Q: What does N12-SX give for the niobium silicide NbSi (Cmcm) (cell parameters taken from ZrSi)?
A: The calculated band-gap energy is 0.00 eV.

Q: What does OFR2 give for Ge4Sn2S4TeSe (Cm) (-1.5% (001) biaxial strain, out-of-plane dimension fixed)?
A: The calculated band-gap energy is 0.00 eV.

Task: estimate the r2SCAN+SOC result for the hafnium tantalum tungsten nitride Hf2TaW2N5 (P3m1) (cell parameters taken from Ti2TaW2N5).
Answer: calculated band-gap energy 0.00 eV

Task: estimate the HSE06 hybrid DFT result for the lanthanum indium gold oxide LaIn2AuO6 (P-1).
Answer: calculated band-gap energy 3.56 eV

Q: What does HSE12s give for the hafnium nickel silicide HfNiSi4 (R-3m) (cell parameters taken from TiNiSi4)?
A: The calculated band-gap energy is 0.00 eV.

Experiment gives BaAl2O4 (P63) an optical gap of 6.5 eV (roughly, at 10 K, by ultraviolet excitation spectroscopy, on a powder).
Task: estimate the r2SCAN+D3(BJ) result for BaAl2O4 (P6322).
Answer: calculated band-gap energy 4.54 eV

Task: estimate the DFT-LDA result for PdGeS4 (P2/m) (remark: doubtful: the gap is so narrow that the bands may be crossed or inverted).
Answer: calculated band-gap energy 0.03 eV

Q: What does DFT (PBEsol) give for Cd3AsBr2Cl (Pm) (cell parameters taken from Cd3SbBr2Cl)?
A: The calculated band-gap energy is 0.77 eV.

Q: What does GW (G0W0@r2SCAN) give for ScAlPAs (Cm)?
A: The calculated band-gap energy is 2.08 eV.

Task: estimate the HSE06 hybrid DFT result for SrCu2Ge (R-3m).
Answer: calculated band-gap energy 0.00 eV

Task: estimate the HSE06 hybrid DFT result for the Mg-Hf-In compound Mg2HfIn (C2/m).
Answer: calculated band-gap energy 0.00 eV

Task: estimate the vdW-DF result for the Ba-Ir compound BaIr (R-3m).
Answer: calculated band-gap energy 0.00 eV

Task: estimate the TPSSh result for the sodium lithium silver iodide NaLi2AgI4 (I-42m) (-1.5% [110] uniaxial strain).
Answer: calculated band-gap energy 4.11 eV

Q: What does RS-DDH give for the potassium silver zinc selenide K3AgZn2Se4 (Cm)?
A: The calculated band-gap energy is 2.71 eV.

Task: estimate the LDA (VWN) result for Sr6SnGeNF (F-43m).
Answer: calculated band-gap energy 0.00 eV

Task: estimate the DFT (PBEsol) result for the Ta-W-Mo compound Ta2W2Mo (I4mm) (+2% [100] uniaxial strain).
Answer: calculated band-gap energy 0.00 eV

Task: estimate the evGW0@r2SCAN result for Mg4SSe3 (Cm).
Answer: calculated band-gap energy 4.70 eV

Task: estimate the HSE06 hybrid DFT result for SrCaNBr (P6_3mc).
Answer: calculated band-gap energy 3.31 eV

Task: estimate the HSE06 hybrid DFT result for Ga7As4Sb3 (R3m) (under an applied pressure of 2 GPa).
Answer: calculated band-gap energy 0.32 eV

Q: What does HSE06 hybrid DFT give for Ba2CaGaO (P4/mmm)?
A: The calculated band-gap energy is 0.00 eV.

Q: What does HSE03 give for P2Se3 (P-3m1) (cell parameters taken from As2Se3)?
A: The calculated band-gap energy is 0.31 eV.

Q: What does HSE06+D3 give for the hafnium chloride HfCl4 (I-42m)?
A: The calculated band-gap energy is 6.35 eV.

Q: What does OFR2 give for Lu3AlN (Pm-3m)?
A: The calculated band-gap energy is 0.00 eV.

When unstrained Pd (Fm-3m) is measured, the band gap is 0 eV (a metal, no gap).
Task: estimate the HSE06 hybrid DFT result for Pd ((111) plane strained biaxially by -0.75%).
Answer: calculated band-gap energy 0.00 eV